Computed values

Q: What does DFT-PBEsol give for hexagonal HfCuSn (space group P6$_3$mc, no. 186) (under uniaxial strain of -1% in the [1-100] direction)?
A: The electronic DOS in a window of about ±0.2 eV centered on the Fermi energy is 0.386 states/eV per atom, the ΔE vs. the undeformed cell is 0.987 meV per atom and the applied uniaxial stress (σ > 0 for tension) is -1.720 GPa.

Task: estimate the DFT-HSE06 result for tetragonal MgCeSn (space group I4/mmm, no. 139) (ε$_{biax}$ = +1% in the (100) plane).
Answer: electronic DOS in a window of about ±0.2 eV centered on the Fermi energy 0.322 states/eV per atom, spin polarization near the Fermi level 18.41 %, maximum site-projected spin moment 1.053 μB, ΔE vs. the undeformed cell 1.631 meV per atom and mean biaxial stress (tension positive) 0.958 GPa
As measured, unstrained MgCeSn (Pnma) has an ordered moment of 1.45 μB (for Ce, 2 K, neutron powder diffraction).

Q: What does WC+SOC give for hexagonal niobium monosulfide (NbS) (space group P-6m2, no. 187) ((10-10)-plane biaxial strain: +2%, cell clamped out of plane)?
A: The electronic DOS in a window of about ±0.2 eV centered on the Fermi energy is 0.681 states/eV per atom and the mean Fermi velocity ⟨v$_F$⟩ is 5.331 10⁵ m/s.

Task: estimate the DFT-r2SCAN result for monoclinic HfSnSi$_2$CGe$_3$ (space group Cm, no. 8).
Answer: electronic DOS in a window of about ±0.2 eV centered on the Fermi energy 0.096 states/eV per atom

Q: What does DFT-PBEsol give for rhombohedral vanadium(III) sulfide (V$_2$S$_3$) (space group R-3c, no. 167)?
A: The electronic DOS in a window of about ±0.2 eV centered on the Fermi energy is 0.495 states/eV per atom.

Task: estimate the DFT (LDA) result for 1T-vanadium diselenide (space group P-3m1, no. 164) (sheared by +4.5% between the [1-100] and [11-20] axes).
Answer: electronic DOS in a window of about ±0.2 eV centered on the Fermi energy 0.753 states/eV per atom, mean Fermi velocity ⟨v$_F$⟩ 3.260 10⁵ m/s, maximum site-projected spin moment 0.000 μB and spin polarization near the Fermi level 0.78 %

Task: estimate the optB86b-vdW result for monoclinic Ru$_2$RhCo (space group P2/m, no. 10) (lattice parameters set to Ru$_2$RhPt values).
Answer: electronic DOS in a window of about ±0.2 eV centered on the Fermi energy 1.454 states/eV per atom, mean Fermi velocity ⟨v$_F$⟩ 3.746 10⁵ m/s, spin polarization near the Fermi level 1.31 % and maximum site-projected spin moment 0.968 μB

Q: What does DFT (LDA) give for trigonal NiIr$_2$ (space group P-3m1, no. 164)?
A: The electronic DOS in a window of about ±0.2 eV centered on the Fermi energy is 1.243 states/eV per atom and the mean Fermi velocity ⟨v$_F$⟩ is 4.082 10⁵ m/s.